Computed values

formula; symmetry; system; method; remark; result; experiment
PtMg2Sr; R3m; -; LDA; doubtful: it includes the strain energy of another functional's geometry; ΔE_f -0.5 eV/atom; -
WP2; C2/m; -; mBEEF; -; mean density of states in a window of roughly ±0.4 eV centred on E_F 0.301 states/eV per atom; -
Ir4ZrHf3Sb4; P-42m; -; r2SCAN; -; "stiffness matrix element C33 246.8 GPa; stiffness matrix element C44 64.31 GPa; enthalpy of mixing ΔH_mix from the P-42m end members HfIrSb and ZrIrSb 14.64 meV per atom; Voigt-Reuss-Hill Poisson ratio ν_VRH 0.308; longitudinal wave velocity of the polycrystalline aggregate 4.487 km/s; transverse wave speed c_T in a polycrystalline solid 2.365 km/s"; -
Bi4PdRh; P4/mmm; -; HSE06; -; K_0 88 GPa; -
Al7GaSb2As6; Pmm2; -; r2SCAN; -; ΔE_f -0.5 eV/atom; -
TaMnRh6; P4/mmm; -; r2SCAN; -; "lattice parameter along the a axis 5.430 Å; c lattice constant 3.834 Å"; -
NiAs-type CuSn; -; molybdenum at the tin position (Mo_Sn), site fraction 1/16; PBEsol; -; ΔE_sub 3.1 eV; -
NaCl-type NpSe (001); -; 11.4-Å-thick slab; r2SCAN; doubtful: the cells may be in different spin or electronic states, so their differences needn't come from the stated change; surface formation energy 0.3 J/m2; -
NbTlOBr4; C2; two-dimensional crystal, 2-layer stack; optB88-vdW; -; electron band mass 0.60 m0; -
AlNb2C MAX phase; -; chromium at the aluminum position (Cr_Al), site fraction 1/8; PBEsol; doubtful; ΔE_sub 2.2 eV; -
MoCaO4; I41/amd; vanadium at the molybdenum position, site fraction 1/6; r²SCAN0; -; "calculated widest band gap in the vicinity of the Fermi level 3.888 eV; calculated energy separation between the highest filled and lowest empty states 1.970 eV; net spin magnetisation per cell 1 μB; largest single-site spin moment (m_max) 0.295 μB"; undoped MoCaO4 (I41/a): band gap 3.87 eV (powder, optical band gap)
AuPd2Mn; P4/mmm; neutral hydrogen interstitial defect (H_i), 32 atoms per supercell; PBEsol; -; "mean density of states in a window of roughly ±0.4 eV centred on E_F 0.372 states/eV per atom; spin polarization near the Fermi level 23.79 %; net spin magnetisation per cell 35.21 μB; largest single-site spin moment (m_max) 4.003 μB"; -
Si7C2Ge5; C2; neutral carbon antisite on the germanium site (C_Ge) (site 3 of 3), vs. pure elements, 56 atoms/cell; r2SCAN; -; energy of formation 1.7 eV; -
CoMgAs (010); Pnma; 9.8-Å-thick slab; r2SCAN; -; "average nearest-neighbour interatomic distance 2.427 Å; slab thickness between the outermost nuclei 8.207 Å; min. internuclear distance 2.213 Å"; -
CuSr2; Pnma; -; PBEsol; -; K_0 17 GPa; -
MoRuAl4; Cmmm; -; PBEsol; -; ΔE_f -0.3 eV/atom; -
Pd2Ti; I4/mmm; -; MS-PBEl; -; mean density of states in a window of roughly ±0.4 eV centred on E_F 0.621 states/eV per atom; -
Fe3CrTa4; P4/mmm; neutral iron vacancy (V_Fe) (site 1 of 2), vs. pure elements, 32 atoms/cell; SevenNet-0 (machine-learned potential); -; energy of formation 1.4 eV; -
TiZr2Mg2; I4/mmm; -; r2SCAN; -; mean density of states in a window of roughly ±0.2 eV centred on E_F 0.604 states/eV per atom; -
Al3Zn2Y3 (010); Cmcm; 10.5-Å-thick slab; PBEsol; -; surface formation energy 1.1 J/m2; -
AlWO4; Cmmm; -; r²SCAN+SOC; -; mean density of states in a window of roughly ±0.2 eV centred on E_F 0.168 states/eV per atom; -
La2Rh3CuGa4; P-4m2; Pt substituting for Rh (4-fold site), 8.33% Pt; PBEsol; -; mean density of states in a window of roughly ±0.4 eV centred on E_F 0.699 states/eV per atom; -
WZr2Si2; P4/mbm; -; r²SCAN+SOC; -; mean density of states in a window of roughly ±0.4 eV centred on E_F 0.327 states/eV per atom; -
Zr3HfSe8; R-3m; neutral zirconium self-interstitial (Zr_i), vs. pure elements, 24 atoms/cell; SOGGA; doubtful: it includes the strain energy of another functional's geometry; energy of formation -2.1 eV; -
Ga4Ru5Mn (101); P4/mmm; 11.7-Å-thick slab; PBEsol; -; surface formation energy 2.7 J/m2; -
Ni3Co5Si4; Pm; germanium at the silicon position (Ge_Si) (site 4 of 4), site fraction 1/8; MACE-MPA-0 (machine-learned potential); -; ΔE_sub 0.9 eV; -
mitrofanovite Pt3Te4; R-3m; B substituting for Te (site 2 of 2), 1 in 16; r²SCAN-L; -; mean density of states in a window of roughly ±0.4 eV centred on E_F 0.372 states/eV per atom; -
Ag2YbSi2 (100); I4/mmm; 8.3-Å-thick slab; PBEsol; -; surface formation energy 1.4 J/m2; -
PtHfSe2Te2; P-3m1; neutral selenium antisite on the hafnium site (Se_Hf), vs. pure elements, 24 atoms/cell; r²SCAN+rVV10; -; energy of formation 4.1 eV; -
AlInAsSb; Cm; neutral indium vacancy (V_In) (next to 3 As and 1 Sb), vs. pure elements, 32 atoms/cell; PET-OMat-S (machine-learned potential); -; energy of formation 2.7 eV; -
Ir2BaBAs; I4mm; -; r2SCAN; -; "lattice parameter along the a axis 3.994 Å; c lattice constant 12.17 Å"; -
triclinic CaGe2O5; -; platinum at the calcium position (Pt_Ca), site fraction 1/4; DD-PBE0+SOC; -; "calculated widest band gap in the vicinity of the Fermi level 3.420 eV; calculated energy separation between the highest filled and lowest empty states 3.420 eV"; -